crystal & space group & case & observed & functional & remark & volume [Å³ per atom] \\
\hline
TlCu2TaS4 & Ama2 & +2.4% biaxial strain in the (001) plane & unstrained TlCu2TaS4 (Ama2): volume 23.07 Å³/atom (diffraction) & GGA-PBEsol & - & 23 \\
gamma-CuBr & F-43m & - & volume 23.03 Å³/atom (diffraction) & revTPSS & - & 23 \\
orthorhombic Ni2GeSi & Pmn2_1 & uniaxially strained by -2% along [100] & - & PET-OMAD-S (machine-learned potential) & - & 12 \\
antifluorite Mg2Sn & Fm-3m & - & volume 25.73 Å³/atom (diffraction) & GGA-PBEsol & - & 25 \\
tetragonal ZrSi3O8 & P-4m2 & under an applied pressure of 12 GPa & - & rigid-ion Morse (force field) & - & 10 \\
trigonal ZrTiMoN3 & P3m1 & - & - & GGA-PBEsol & - & 10 \\
hexagonal WReTe4 & P-6m2 & under an applied pressure of 1 GPa & - & LDA & doubtful & 24 \\
orthorhombic PbNi2O3 & Cmmm & under an applied pressure of 2 GPa & - & GGA-PBEsol & doubtful & 13 \\
orthorhombic Pb2SnSe2Te & Immm & - & - & r²SCAN & - & 30 \\
monoclinic CoAu2Cu & C2/m & (100) plane strained biaxially by -1% & - & EAM (force field) & - & 14 \\
orthorhombic Ga2TeS & Fmmm & under an applied pressure of 3 GPa & - & GGA-PBEsol & - & 22 \\
orthorhombic MnPtNi2 & Pmm2 & (001) plane strained biaxially by -2% & - & GGA-PBEsol & - & 12 \\
orthorhombic TiPN3 & Amm2 & - & - & LDA & - & 13 \\
P-gold(I) bromide & - & (001) plane strained biaxially by -1.6% & unstrained AuBr (P42/ncm): volume 28.02 Å³/atom (diffraction) & PBE+D3(BJ) & - & 27 \\
Mo3ReS8 & P-6m2 & -3.6% biaxial strain in the (0001) plane & - & PBE+D3(BJ) & - & 16 \\
hexagonal SrNi2Ag3 & P6/mmm & (0001) plane strained biaxially by -1% & - & MACE-MPA-0 (machine-learned potential) & - & 19 \\